| Formula | Space group | Functional | Remark | Theoretical band gap [eV] | observed |
|---|---|---|---|---|---|
| HfGeBr$_{6}$ | P312 | HSE06+D3 | - | 3.5 | - |
| NbLi$_{2}$CsSe$_{4}$ | P-42m | HSE06 | - | 2.9 | - |
| IrPrSi$_{3}$ | I4mm | PBE | 4f levels left out | 0.0 | - |
| LiGaSe2 | Pmc21 | HSE06 | - | 2.3 | LiGaSe2 (Pna21): band gap = 3.13 eV (295 K, optical transmittance) |
| KRbTe$_{2}$ | P-6m2 | r²SCAN | - | 0.6 | - |
| Sr$_{3}$BrCl$_{5}$ | P3m1 | HSE06 | - | 6.3 | - |
| (H$_{3}$O)Na$_{3}$(SO$_{4}$)$_{2}$·H$_{2}$O | P1 | r²SCAN | - | 5.8 | - |
| CdBa$_{2}$P$_{2}$ | Cmc2$_{1}$ | HSE06 | - | 1.4 | - |